crystal	symmetry	theory	remark	result	experiment
GaCo₃Fe₂	No. 164	r2SCAN	-	maximum on-site magnetic moment 3.00 Bohr magnetons; spontaneous magnetization 1.71 T; magnitude of the spin polarization at the Fermi level 65 %; E(lowest non-FM order) − E(FM) 115 meV per magnetic atom	-
U₃LiO₈	No. 174	HSE06	-	maximum on-site magnetic moment 0.88 Bohr magnetons; spontaneous magnetization 0.00 T; E(lowest non-FM order) − E(FM) -4 meV per magnetic atom	-
yttrium difluoride	No. 139	r2SCAN	the magnetic order is undecided	maximum on-site magnetic moment 0.20 Bohr magnetons; spontaneous magnetization 0.22 T; magnitude of the spin polarization at the Fermi level 31 %	-
Rh₃Fe₄	No. 166	r2SCAN	-	maximum on-site magnetic moment 3.14 Bohr magnetons; spontaneous magnetization 1.92 T; magnitude of the spin polarization at the Fermi level 57 %; E(lowest non-FM order) − E(FM) 62 meV per magnetic atom	-
Bi₂In₂Cs₃	No. 71	r2SCAN+rVV10	the magnetic order is undecided	maximum on-site magnetic moment 0.03 Bohr magnetons; spontaneous magnetization 0.01 T; magnitude of the spin polarization at the Fermi level 13 %	-
FeNiSb4	P21/c	r2SCAN	-	maximum on-site magnetic moment 1.53 Bohr magnetons; spontaneous magnetization 0.00 T; magnitude of the spin polarization at the Fermi level 0.00 %; E(lowest non-FM order) − E(FM) -64 meV per magnetic atom	-
NbTe5	Cmcm	r2SCAN	-	maximum on-site magnetic moment 0.70 Bohr magnetons; spontaneous magnetization 0.00 T; magnitude of the spin polarization at the Fermi level 0.00 %; E(lowest non-FM order) − E(FM) -26 meV per magnetic atom	-
CoCu₂O₄	No. 227	r2SCAN+U+rVV10	-	maximum on-site magnetic moment 2.27 Bohr magnetons; spontaneous magnetization 0.17 T; magnitude of the spin polarization at the Fermi level 12 %; E(lowest non-FM order) − E(FM) -110 meV per magnetic atom	-
In₃Fe₅Ge₂	No. 63	r2SCAN	-	maximum on-site magnetic moment 2.65 Bohr magnetons; spontaneous magnetization 0.00 T; magnitude of the spin polarization at the Fermi level 0.00 %; E(lowest non-FM order) − E(FM) -13 meV per magnetic atom	-
VHf₁₆Sc₇N₁₆	No. 69	r2SCAN	the magnetic order is undecided	maximum on-site magnetic moment 1.29 Bohr magnetons; spontaneous magnetization 0.00 T; magnitude of the spin polarization at the Fermi level 0.00 %; E(lowest non-FM order) − E(FM) -3 meV per magnetic atom	-
WGa₁₅Se₄₀	No. 1	r2SCAN+rVV10	the magnetic order is undecided	maximum on-site magnetic moment 1.50 Bohr magnetons; spontaneous magnetization 0.02 T; E(lowest non-FM order) − E(FM) 0.0 meV per magnetic atom	-
GdCsSiS₄	No. 19	r2SCAN	the magnetic order is undecided	maximum on-site magnetic moment 6.98 Bohr magnetons; spontaneous magnetization 0.00 T; E(lowest non-FM order) − E(FM) 0.0 meV per magnetic atom	-
Ir₅Cr	No. 65	r2SCAN	-	maximum on-site magnetic moment 2.27 Bohr magnetons; spontaneous magnetization 0.15 T; magnitude of the spin polarization at the Fermi level 28 %; E(lowest non-FM order) − E(FM) 38 meV per magnetic atom	-
double perovskite Sr2NiTeO6	C2/m	HSE06	-	maximum on-site magnetic moment 1.73 Bohr magnetons; spontaneous magnetization 0.00 T; E(lowest non-FM order) − E(FM) -17 meV per magnetic atom	-
ordered V₅Ge₁.₅Si₁.₅	No. 42	r2SCAN	the magnetic order is undecided	maximum on-site magnetic moment 0.68 Bohr magnetons; spontaneous magnetization 0.00 T; magnitude of the spin polarization at the Fermi level 0.00 %; E(lowest non-FM order) − E(FM) -3 meV per magnetic atom	-
La2NiCoO6	R-3	HSE06	-	maximum on-site magnetic moment 1.63 Bohr magnetons; spontaneous magnetization 0.31 T; E(lowest non-FM order) − E(FM) 14 meV per magnetic atom	-
VSc₃O₆	No. 148	r2SCAN	the magnetic order is undecided	maximum on-site magnetic moment 1.52 Bohr magnetons; spontaneous magnetization 0.20 T; E(lowest non-FM order) − E(FM) 1 meV per magnetic atom	-
Sr4RhO6	R-3c	r2SCAN	the magnetic order is undecided	maximum on-site magnetic moment 0.52 Bohr magnetons; spontaneous magnetization 0.07 T; E(lowest non-FM order) − E(FM) 0.0 meV per magnetic atom	ordered moment 0.66 μB (for Rh, at 3 K, by neutron diffraction, on a polycrystal)
Ce₄PbNa₄Rb₇F₂₄	No. 3	r2SCAN+U	the magnetic order is undecided	maximum on-site magnetic moment 0.93 Bohr magnetons; spontaneous magnetization 0.05 T; E(lowest non-FM order) − E(FM) 0.0 meV per magnetic atom	-
InSc₂N	No. 63	r2SCAN	the magnetic order is undecided	maximum on-site magnetic moment 0.11 Bohr magnetons; spontaneous magnetization 0.09 T; magnitude of the spin polarization at the Fermi level 10 %	-
Co₂Lu₃Si₃	No. 63	r2SCAN	-	maximum on-site magnetic moment 0.99 Bohr magnetons; spontaneous magnetization 0.00 T; magnitude of the spin polarization at the Fermi level 0.00 %; E(lowest non-FM order) − E(FM) -5 meV per magnetic atom	-
Fe₆DyGe₆	No. 63	r2SCAN	4f moments left out	maximum on-site magnetic moment 2.55 Bohr magnetons; spontaneous magnetization 0.00 T; magnitude of the spin polarization at the Fermi level 0.00 %; E(lowest non-FM order) − E(FM) -14 meV per magnetic atom	-
Mn7C3	Pnma	r2SCAN	-	maximum on-site magnetic moment 3.10 Bohr magnetons; spontaneous magnetization 0.00 T; magnitude of the spin polarization at the Fermi level 0.00 %	-
spinel manganese(II) chromite	-	r2SCAN+U	-	maximum on-site magnetic moment 4.02 Bohr magnetons; spontaneous magnetization 0.15 T; E(lowest non-FM order) − E(FM) -25 meV per magnetic atom	saturation moment per atom 0.171 μB (spinel, net moment below Curie temperature, conical spiral structure)
Hf₇RuP₁₆O₅₆	No. 1	PBE0	the magnetic order is undecided	maximum on-site magnetic moment 1.17 Bohr magnetons; spontaneous magnetization 0.02 T	-
Fe5Ga2Si	C2/m	r2SCAN	-	maximum on-site magnetic moment 2.77 Bohr magnetons; spontaneous magnetization 1.50 T; magnitude of the spin polarization at the Fermi level 38 %	-
Gd3MgRu2	P4/mmm	r2SCAN	-	maximum on-site magnetic moment 7.15 Bohr magnetons; spontaneous magnetization 1.82 T; magnitude of the spin polarization at the Fermi level 1 %; E(lowest non-FM order) − E(FM) 6 meV per magnetic atom	-
Cr₂W	No. 139	r2SCAN	-	maximum on-site magnetic moment 1.60 Bohr magnetons; spontaneous magnetization 0.00 T; magnitude of the spin polarization at the Fermi level 0.00 %; E(lowest non-FM order) − E(FM) -75 meV per magnetic atom	-
Ba4CaMnSi8B4O28	Fmm2	PBE0	the magnetic order is undecided	maximum on-site magnetic moment 4.32 Bohr magnetons; spontaneous magnetization 0.10 T	-
V₄SrO₉	No. 85	r2SCAN+rVV10	-	maximum on-site magnetic moment 0.67 Bohr magnetons; spontaneous magnetization 0.00 T; E(lowest non-FM order) − E(FM) -7 meV per magnetic atom	-
Sr₄Mg₄Co₃SnP₈O₃₂	No. 1	r2SCANh	the magnetic order is undecided	maximum on-site magnetic moment 2.60 Bohr magnetons; spontaneous magnetization 0.06 T; E(lowest non-FM order) − E(FM) -1 meV per magnetic atom	-
W₁₂TiIn₁₁O₄₈	No. 65	HSE06	the magnetic order is undecided	maximum on-site magnetic moment 0.62 Bohr magnetons; spontaneous magnetization 0.01 T; E(lowest non-FM order) − E(FM) -1 meV per magnetic atom	-